Computed values

* FeC6N6H8O2 (C2/m), S substituting for N (next to 2 C), 1 in 12: HISS (remark: doubtful) calculated largest gap near EF 2.627 eV
* In2GaAl4P7 (Imm2, No. 44): HISS calculated largest gap near EF 2.289 eV, calculated HOMO-LUMO gap 2.289 eV
* LaSc2BiO6 (Pmm2), neutral Sc vacancy, 30-atom cell: HSE06 calculated largest gap near EF 2.870 eV, calculated HOMO-LUMO gap 2.870 eV, cell spin magnetic moment 1 μB, maximum local spin moment 0.597 μB
* Zn2In3AlO8 (R-3m, No. 166), Sn_In, 1 in every 6 substituted: r²SCAN calculated largest gap near EF 2.000 eV, calculated HOMO-LUMO gap 0.000 eV
* In7Te10 (R32, No. 155), Fe_Te (site 5 of 5), 1 in every 20 substituted: r²SCAN calculated largest gap near EF 0.406 eV, calculated HOMO-LUMO gap 0.406 eV
* Cd3HgTe4 (P-4m2, No. 115), Se_Te (next to 2 Cd and 2 Hg), with 25% selenium: r²SCANh calculated largest gap near EF 1.090 eV, calculated HOMO-LUMO gap 1.090 eV; vs measured: Cd0.75Hg0.25Te (alloy, F-43m): optical gap = 1.15 eV (film, electrodeposited as x = 0.72, annealed at 300 C with Hg loss, optical absorption)
* Na2TlPO4 (I-42m), N substituting for O, 1 in 16: vdW-DF-cx calculated largest gap near EF 2.468 eV, calculated HOMO-LUMO gap 0.143 eV
* Ag3AsS4 (Pmn21), Se substituting for S (site 1 of 3), 1 in 16: HSE06 calculated largest gap near EF 1.524 eV, calculated HOMO-LUMO gap 1.524 eV
* HfSe2, Te_Se in a sheet, 1 in every 32 substituted: HISS calculated largest gap near EF 1.641 eV, calculated HOMO-LUMO gap 1.641 eV
* CaV2O4 (I4_1/amd, No. 141): HSE06 calculated largest gap near EF 2.499 eV, calculated HOMO-LUMO gap 2.499 eV, maximum local spin moment 1.649 μB; vs measured: CaV2O4 (Pnma): optical gap = 0.07 eV (onset of optical conductivity, optical conductivity from reflectivity); CaV2O4 (low-temperature monoclinic distorted CaFe2O4 type, P21/c): ordered moment = 1.3 μB (single crystal, for V, 4.2 K, zero-field 51V NMR)
* In3P2As (Pm, No. 6): HSE06 calculated largest gap near EF 0.975 eV, calculated HOMO-LUMO gap 0.975 eV
* BaAg2SiSTe3 (P1, No. 1), Sb_S, 1 in every 4 substituted: GGA-PBEsol calculated largest gap near EF 0.260 eV, calculated HOMO-LUMO gap 0.000 eV
* Be2Zn3S3Se2 (R3m, No. 160): BEEF-vdW calculated largest gap near EF 2.156 eV, calculated HOMO-LUMO gap 2.156 eV
* CdZn5O6 (C2/m, No. 12), Cd_Zn (q = 0) (site 3 of 3), periodic cell with 24 atoms: r²SCAN calculated largest gap near EF 0.968 eV, calculated HOMO-LUMO gap 0.968 eV
* Mg2Zn2S3Se (Pm, No. 6), Te_S (site 1 of 3), 1 in every 12 substituted: DD-r²SCANH calculated largest gap near EF 4.023 eV, calculated HOMO-LUMO gap 4.023 eV
* BaP2O4H4 (P2/c, No. 13): LDA calculated largest gap near EF 4.740 eV, calculated HOMO-LUMO gap 4.740 eV